1. Sn5STe4 [R-3m, #166], +2% biaxial strain in the (10-10) plane: PBEsol E_strained − E_unstrained 5.347 meV atom⁻¹, average in-plane stress (tensile positive) 1.452 GPa
2. Ag7Si2 [P-3m1]: PBEsol average volume per atom 16.3 Å³/atom
3. ε-Ag3Sn [Pmmn], -2% biaxial strain in the (100) plane: HSE06 calculated VBM–CBM gap 0.00 eV [lab value: unstrained Ag3Sn (Pmmn): band gap 0 eV (a metal, no gap)]
4. CH4N2Se [Pmc21], on the lattice of CH4N2S: optB88-vdW (remark: doubtful: a control may not isolate what it is meant to, or may not be quite as described) calculated minimum direct energy gap 2.943 eV
5. Tl2CuMnCl6 [C2/m, #12], spins parallel: LDA calculated VBM–CBM gap 0.00 eV
6. C10F8 [P21/c, #14], at 1 GPa: r²SCAN+D4 calculated minimum direct energy gap 3.231 eV
7. Rb2Na3Br5 [C2/m, #12], +1% uniaxial strain along [001], other dimensions held: r2SCAN (remark: doubtful: differences from other cells or methods may come from unequal k-meshes, smearings or other settings) smallest first-neighbour distance of sodium 2.853 Å, longest Na bond length in the first coordination shell 3.070 Å
8. Rb4ZrTiP4 [I222, #23]: PET-OMat-S (machine-learned potential) formation energy -0.67 eV per atom
9. SrHOCl [P63mc, #186], +1.5% biaxial strain in the (11-20) plane: PBEsol (remark: doubtful) directional harmonic mean hole mass ⟨1/mh*⟩⁻¹ 1.886 m_e
10. Sn2SeTe [P4/mmm, #123], on the lattice of Ge2SeTe: r2SCAN (remark: without LO-TO splitting) highest optical phonon frequency at Γ 161 cm-1
11. CSe2 [P42/mnm, #136], at 3 GPa, started as P41212: r²SCAN+D3(BJ) average volume per atom 24.5 Å³/atom
12. hexagonal WC [P-6m2], -0.75% biaxial strain in the (11-20) plane: HSE06 density of electronic states g(E) within roughly 0.2 eV on either side of the Fermi level 0.093 states/eV per atom, E_strained − E_unstrained 3.690 meV atom⁻¹, average in-plane stress (tensile positive) -7.662 GPa
13. MgFe2Pd9 [I4/mmm], I4/mmm order with 67% unlike pairs: r2SCAN formation energy -0.26 eV per atom
14. WS3 [Pbcn, #60], at 1.5 GPa: rev-vdW-DF2 longest S bond length in the first coordination shell 2.335 Å, volumetric strain -5.496 %
15. Hf2S3Te [P3m1, #156], on the lattice of Pt2S3Te: r²SCAN+D3(BJ) calculated VBM–CBM gap 0.00 eV
16. 1T-NbS2 [P-3m1, #164], at 1 GPa: HSE06+D3(BJ) calculated VBM–CBM gap 0.00 eV [lab value: NbS2 (P63/mmc) at ambient pressure: band gap 0 eV (a metal, no gap)]